DFT results

rev-vdW-DF2 gives trigonal Bi4GeTe7 [P-3m1] a theoretical E_gap of 0.4 eV. As measured, Bi4GeTe7 (P-3m1) has a band gap of 0.21 eV (powder, temperature dependence of resistivity in the intrinsic region).
HSEsol gives orthorhombic Cs2Pd2Se5 [Fmmm] a theoretical E_gap of 1.0 eV.